Q: What does EAM (force field) give for the Co-Ni compound Co4Ni (space group Immm) (remark: without LO-TO splitting)?
A: The highest phonon wavenumber at q = 0 (without LO–TO splitting) is 301 1/cm.

Q: What does r2SCAN meta-GGA give for Mn6Mo2W (space group Fmmm) (remark: doubtful)?
A: The near-Fermi-level density of states (DOS, window half-width ≈ 0.4 eV) is 0.844 states/eV per atom, the spin polarization near the Fermi level is -35.98 %, the frequency of the highest optical mode at Γ in the computed cell is 279.3 1/cm and the largest local magnetic moment (spin contribution) is 3.236 Bohr magnetons.

Q: What does SevenNet-0 (machine-learned potential) give for LaIrCo2 (space group C2/m)?
A: The lowest optical-branch frequency at the BZ center (negative for an imaginary mode) is 55.48 1/cm.

Q: What does r2SCAN meta-GGA give for the Lu-Hf-Pd compound Lu3HfPd4 (space group Cm) (ε_[001] = +1.6%, uniaxial)?
A: The length of lattice vector a is 7.040 Å, the b-axis lattice constant is 8.939 Å, the cell parameter along the c axis is 5.459 Å, the density is 11.60 g/cc, the mean NN distance is 2.795 Å and the shortest Lu–neighbor distance in the first coordination shell is 2.794 Å.

Task: estimate the AM05 result for ordered MgSe0.5Te0.5 (space group R-3m).
Answer: hole effective mass (harmonic mean over directions) 0.298 m_e

Task: estimate the r2SCAN meta-GGA result for ScPO3 (space group R3m).
Answer: atomic volume 14.2 Å3/atom

Task: estimate the EAM (force field) result for the W-Fe compound WFe5 (space group P-62m) (with the lattice vectors of WNi5).
Answer: lowest optical-branch frequency at the BZ center (negative for an imaginary mode) 81.40 1/cm

Q: What does r2SCAN meta-GGA give for francium cesium copper bromide (Fr3CsCuBr3) (space group Amm2)?
A: The electron band mass is 0.59 m_e.

Task: estimate the HSE06 hybrid DFT result for Mg2ZnO3 (space group I4/mmm) (at 8 GPa).
Answer: theoretical direct band gap 5.587 eV

Task: estimate the OFR2 result for L21 Ni2MnSb.
Answer: near-Fermi-level density of states (DOS, window half-width ≈ 0.2 eV) 0.541 states/eV per atom, average electron speed at the Fermi level 4.632 10⁵ m/s, spin polarization near the Fermi level -11.96 % and largest local magnetic moment (spin contribution) 3.640 Bohr magnetons

Task: estimate the r2SCAN meta-GGA result for the Sc-Pd-Zn compound ScPd2Zn2 (space group P-3m1).
Answer: density 7.423 g/cc, mean NN distance 2.527 Å, length of lattice vector a 4.444 Å, cell parameter along the c axis 5.083 Å and ⟨dNN⟩ (Zn site, 11-fold coordination) 2.875 Å

Q: What does r2SCAN+rVV10 give for AgCr2BiCl8 (space group I422) (remark: not the ground state)?
A: The largest local magnetic moment (spin contribution) is 3.548 Bohr magnetons.

Q: What does DFT-LDA give for GeSeSO8 (space group Cm) (remark: doubtful)?
A: The hole effective mass (harmonic mean over directions) is 3.638 m_e.

Q: What does r2SCAN0+SOC give for ordered Ga0.375Al0.625Sb (space group R3m)?
A: The theoretical band gap is 1.66 eV.

Q: What does r2SCAN meta-GGA give for K2CsSbO4 (space group I-4)?
A: The atomic volume is 22.5 Å3/atom.

Task: estimate the optB88-vdW result for indium germanide (In3Ge) (space group I4/mmm) (with the lattice vectors of In3Sn) (remark: doubtful).
Answer: near-Fermi-level density of states (DOS, window half-width ≈ 0.2 eV) 0.526 states/eV per atom

Task: estimate the PET-OMat-S (machine-learned potential) result for the V-Ir compound V3Ir5 (space group Amm2).
Answer: formation energy from the elements -0.49 eV atom⁻¹

Task: estimate the r2SCAN meta-GGA result for ordered Ge0.5Sn0.5S0.5Se0.5 (space group R-3m).
Answer: formation energy from the elements -0.26 eV atom⁻¹

When unstrained Sb (R-3m) is measured, the highest zone-centre phonon is 155.8 cm⁻¹ (single crystal, 7 K, femtosecond pump-probe reflectivity).
Task: estimate the DFT (PBEsol) result for rhombohedral elemental antimony ((11-20) plane strained biaxially by +1%, remaining dimensions unchanged) (remark: without LO-TO splitting).
Answer: highest phonon wavenumber at q = 0 (without LO–TO splitting) 141 1/cm

Experimentally, C2HgN2S2 (C2/m) has a formation enthalpy of 200.8 kJ/mol (298.15 K).
Q: What does r2SCAN meta-GGA give for C2HgN2S2 (space group P21/c) (remark: doubtful: it includes the strain energy of another functional's geometry)?
A: The formation energy from the elements is 0.26 eV atom⁻¹.

In the lab, unstrained PdSi (B31, Pnma) shows a band gap of 0 eV (a metal, no gap).
Task: estimate the HSE06 hybrid DFT result for orthorhombic palladium monosilicide ((100)-plane biaxial strain: -3.6%).
Answer: theoretical band gap 0.00 eV

Q: What does vdW-DF-cx give for CrLi2OF5 (space group Cm)?
A: The largest local magnetic moment (spin contribution) is 0.985 Bohr magnetons.

Task: estimate the r2SCAN meta-GGA result for Al3NPAs (space group Imm2) ((001)-plane biaxial strain: -2%).
Answer: strain energy 7.256 meV/atom and average in-plane normal stress (+ tensile, − compressive) -3.441 GPa

Task: estimate the r2SCAN meta-GGA result for ordered Mg0.5Zn0.5O (space group Pmmn).
Answer: d_max from Zn to its first coordination shell 2.153 Å

Task: estimate the HSE06 hybrid DFT result for the Pt-Pd-Ag compound PtPdAg4 (space group Pmmm).
Answer: θD from elastic constants 235.0 K

Q: What does HLE17 give for K3LuBrCl5 (space group P1)?
A: The theoretical band gap is 6.52 eV.

Task: estimate the MACE-MPA-0 (machine-learned potential) result for the Ta-Ni-Ag compound TaNi2Ag (space group P4/mmm).
Answer: lowest optical-branch frequency at the BZ center (negative for an imaginary mode) 88.06 1/cm

Task: estimate the r2SCAN meta-GGA result for SrGe4Se2S3 (space group Immm).
Answer: hole effective mass (harmonic mean over directions) 0.107 m_e

Q: What does HSE06 hybrid DFT give for PtAg (space group P63/mmc)?
A: The near-Fermi-level density of states (DOS, window half-width ≈ 0.2 eV) is 0.325 states/eV per atom and the average electron speed at the Fermi level is 10.37 10⁵ m/s.

Task: estimate the PET-OMat-S (machine-learned potential) result for Cd3HgS2Te2 (space group P3m1) (remark: without LO-TO splitting).
Answer: highest phonon wavenumber at q = 0 (without LO–TO splitting) 256 1/cm

As measured, CaTa2O6 (phase not stated) has a band gap of 4.0 eV.
Q: What does HSE06 hybrid DFT give for calcium metatantalate (CaTa2O6) (space group P4/mmm)?
A: The theoretical band gap is 3.60 eV.

Task: estimate the HSE06 hybrid DFT result for Pb2YSbO6 (space group C2/m) (applied [001]–[010] shear of +3%).
Answer: theoretical direct band gap 3.520 eV, strain energy 2.719 meV/atom and shear stress 2.037 GPa